Computed values

1. W2B (I4/m), no spin: r2SCAN volume 12 Å³ per atom [measured: W2B (I4/mcm): volume = 12.26 Å³/atom (diffraction)]